First-principles data

Calculations on HfTiS4 in P-3m1 (+2% biaxial strain in the (0001) plane, other dimensions held) with optB88-vdW yield a strain energy per atom of 8.039 meV atom⁻¹ and a mean biaxial stress (tension positive) of 3.150 GPa.
With DFT (PBEsol), we obtain for ZrAl$_{2}$MgO$_{6}$ in Pmma (Pmma-ordered, unlike-pair fraction 67%) (remark: doubtful) an electron effective mass m* of 1.15 mₑ.
With DFT (PBEsol), we obtain for Ga$_{4}$NP$_{2}$As in Amm2 (external pressure of 8 GPa) a volume of 17 Å³/atom.
With DFT (LDA), we obtain for In3Te4 in R-3m a density of states within about 0.2 eV of the Fermi energy of 0.248 states/eV per atom.
Calculations on WSTe in R3m with HSE06@PBE yield a computed smallest direct gap of 1.983 eV.
With HSE06@PBE, we obtain for a sheet of WSSe (-0.8% biaxial strain in its plane) (remark: doubtful) an electron affinity χ of 3.6 eV.
With DFT (PBEsol), we obtain for titanium(IV) oxide (anatase) (-1.5% [001] uniaxial strain) a computed smallest direct gap of 2.351 eV. Experimentally, unstrained TiO2 (anatase, I41/amd) has a smallest direct gap of 3.98 eV (experiment quoted from earlier work).
With PBE0, we obtain for CoLiF$_{4}$ in P2$_{1}$/c (remark: not the ground state) a computed E$_{gap}$ of 4.7 eV.